Ir2Cu [P-6m2] was studied in r2SCAN meta-GGA, where its volume equals 13.5 Å³/atom. tetragonal Na2Cu6S5 [I-4m2, #119] was studied in r2SCAN meta-GGA, where its volume equals 16.3 Å³/atom. Within DFT (PBE), rhombohedral Li14Si5 [R-3m, #166] is found to have a volume of 14.4 Å³/atom. monoclinic KNi3P2 [C2/m, #12] was studied in r2SCAN meta-GGA, where its volume equals 16.3 Å³/atom. orthorhombic TiIBr2 [Cmcm, #63] was studied in r²SCAN+D4, where its volume equals 31.0 Å³/atom. orthorhombic LiGdO2 [Cmc2_1, #36] was studied in r2SCAN meta-GGA, where its volume equals 11.3 Å³/atom. Within r2SCAN meta-GGA, hexagonal KTlSeO3 [P6_3, #173] is found to have a volume of 20.1 Å³/atom. hexagonal CsFe2O4 [P-62c, #190] was studied in r²SCAN+U, where its volume equals 18.4 Å³/atom. Within r2SCAN meta-GGA, rhombohedral Li2BeH4 [R-3, #148] is found to have a volume of 13.4 Å³/atom. Experimentally, Li2BeH4 (P21/c) has a volume of 8.76 Å³/atom (293 K, diffraction). FrMnF3 [R-3m] was studied in r²SCAN+U, where its volume equals 18.6 Å³/atom. Within r²SCAN+U, monoclinic Li5Fe4O9 [C2/m, #12] is found to have a volume of 8.8 Å³/atom. tetragonal Na7Fe3O4S4 [P-4, #81] was studied in r2SCAN meta-GGA, where its volume equals 16.8 Å³/atom.